Simulation summary

compound	symmetry	theory	result	expt.
Mo2FeCsO8	P-3m1, #164	r²SCAN+U	cell volume per atom 19 Å³/atom	-
TaAlCa2O6	I4/m, #87	DFT-r2SCAN	density 5.75 g/cm^3	-
K4Nb8SiO18(PO4)4	P-4m2	r²SCAN shifted to the HSE06 gap	direct absorption onset at α = 1 μm⁻¹ 3.81 eV; calculated absorption edge offset above Eg 0.32 eV; direct absorption onset at α = 10 μm⁻¹ 4.44 eV; coefficient of direct absorption for 589 nm light 0.00 per μm; ideal solar cell efficiency for a 0.5 μm thick absorber with direct absorption only 0.2 %	-
FeCu2AsO6	P1, #1	r²SCAN+U	cell volume per atom 10 Å³/atom	-
V3Pb5O12Cl	P63/m, #176	DFT-HSE06	calculated band gap 3.9 eV	band gap 2.99 eV (powder, diffuse reflectance)
Hf3NiCu2Al3	P-62m	DFT-r2SCAN	ε1 at 633 nm 1.7; absorptive part ε2 of the complex permittivity for 633 nm light 21	-
V8TaZr3	R3m, #160	DFT-r2SCAN	electronic density of states N(EF) with SO coupling 1.50 per eV per atom; cohesive energy per atom with spin-orbit coupling (SOC) 5.07 eV atom⁻¹	-
Rb2Fe(SO4)2·6H2O	P21/c	r²SCAN+U	elastic constant C11 37.7 GPa; elastic constant C12 21.8 GPa; elastic constant C13 21.6 GPa; elastic constant C22 44.8 GPa; elastic constant C23 16.1 GPa; elastic constant C33 38.6 GPa	-
C14H9BrN2	P21, #4	r²SCAN+rVV10	C 2p orbital occupancy per atom 2.8; normalized first moment of the occupied C 2p projected density of states about the VBM -4.81 eV; H 1s orbital occupancy per atom 0.7; normalized first moment of the occupied H 1s projected density of states about the VBM -5.72 eV; N 2p orbital occupancy per atom 3.5; normalized first moment of the occupied N 2p projected density of states about the VBM -3.68 eV	-
YLaSe3	Pmmn, #59	r²SCAN+rVV10	cell volume per atom 27 Å³/atom	-
SnIn2Pt3	Cmcm, #63	DFT-r2SCAN	distance between the nearest platinum and tin atoms 2.71 Å; distance between the nearest platinum and indium atoms 2.76 Å	-
NpCa2LiO6	R3, #146	DFT-r2SCAN	Np 6d orbital occupancy per atom 1.8; normalized first moment of the occupied Np 6d projected density of states about the VBM -3.27 eV; Np 5f orbital occupancy per atom 3.5; normalized first moment of the occupied Np 5f projected density of states about the VBM -1.94 eV; O 2p orbital occupancy per atom 4.8; normalized first moment of the occupied O 2p projected density of states about the VBM -1.90 eV	-
Ag4La3Ca	P4/mmm, #123	DFT-r2SCAN	reflectance (λ = 450 nm) 45 %; reflectance (λ = 550 nm) 54 %; reflectance (λ = 633 nm) 50 %; reflectance (λ = 650 nm) 51 %	-
SnZnRhRu	F-43m, #216	DFT-r2SCAN	shear elastic modulus 93.8 GPa; Young's modulus of elasticity 243 GPa; transverse contraction ratio 0.30; density 10.8 g/cm^3; bulk modulus (K) 200 GPa; universal anisotropy index (5G_V/GR + KV/KR − 6) 0.10	-
GaZn4Pt5	P4/mmm, #123	DFT-r2SCAN	shear elastic modulus 68.6 GPa; Young's modulus of elasticity 184 GPa; transverse contraction ratio 0.34; density 15.2 g/cm^3; bulk modulus (K) 196 GPa; universal anisotropy index (5G_V/GR + KV/KR − 6) 0.45	-
Sn2MgScLa	I-4m2, #119	DFT-r2SCAN	ε2 at 0.5 eV excluding the intraband (Drude) term 43; ε2 at 0.75 eV excluding the intraband (Drude) term 34; ε2 at 1 eV excluding the intraband (Drude) term 22; ε2 at 1.25 eV excluding the intraband (Drude) term 18; ε2 at 1.5 eV excluding the intraband (Drude) term 20; ε2 at 2 eV excluding the intraband (Drude) term 17	-
GaLi2GeS4	Pmn21, #31	DFT-r2SCAN	heat of formation -0.9 eV atom⁻¹	-
Pt5Ni4	I4/mmm, #139	DFT-r2SCAN	magnetic moment per atom 0.6 μ_B/atom	-
AlRuCoSi	Pmmm, #47	DFT-r2SCAN	Co 3d contribution to N(EF) in states per eV per Co atom 0.36; Ru 4d contribution to N(EF) in states per eV per Ru atom 0.25; Al 3p contribution to N(EF) in states per eV per Al atom 0.070; Si 3p contribution to N(EF) in states per eV per Si atom 0.12	-
AgCuPd2	R-3m, #166	DFT-r2SCAN	Vzz at the Cu nucleus -1.89 ×10²¹ V/m²; asymmetry parameter η of the Cu EFG tensor 0.00; modulus of the copper nuclear quadrupole coupling e²Qq/h 10.0 MHz; highest NQR transition frequency for Cu 5.02 MHz; Vzz at the Ag nucleus -2.59 ×10²¹ V/m²; asymmetry parameter η of the Ag EFG tensor 0.00	-
SnIrBa	C2/m, #12	DFT-r2SCAN	mean Bader basin volume V_Bader of Ba 28.2 Å^3; mean Bader basin volume V_Bader of Ir 27.0 Å^3; mean Bader basin volume V_Bader of Sn 31.1 Å^3	-
Ba3Pt2Ag2Zn4	P-3m1	DFT-r2SCAN	ε1 at 633 nm -4.8; absorptive part ε2 of the complex permittivity for 633 nm light 16	-
Pd2NpGe2	I4/mmm, #139	DFT-r2SCAN	Np 6d contribution to N(EF) in states per eV per Np atom 0.63; Np 5f contribution to N(EF) in states per eV per Np atom 0.34; Pd 4d contribution to N(EF) in states per eV per Pd atom 0.34; Ge 4s contribution to N(EF) in states per eV per Ge atom 0.048; Ge 4p contribution to N(EF) in states per eV per Ge atom 0.35	-
PdIr2ScB	P4/mmm, #123	DFT-r2SCAN	unscreened Drude ħω_p 2.07 eV; lowest bare plasma energy over all polarisations 1.98 eV; lowest plasmon energy ħω_pl 14.20 eV; absorptance averaged over the solar spectrum in the opaque limit 47 %; visible light transmission (VLT) through a 10 nm film 21 %; width of the hyperbolic frequency range 0.00 eV	-